Simulation summary

rhombohedral sodium lutetium sulfide (R-3m) by AM05 => volume 21 Å³/atom; vs experiment: volume = 21.69 Å³/atom (300 K, diffraction)
α-BeH2 (Ibam) by LAK => volume 8 Å³/atom; vs experiment: volume = 8.09 Å³/atom (diffraction)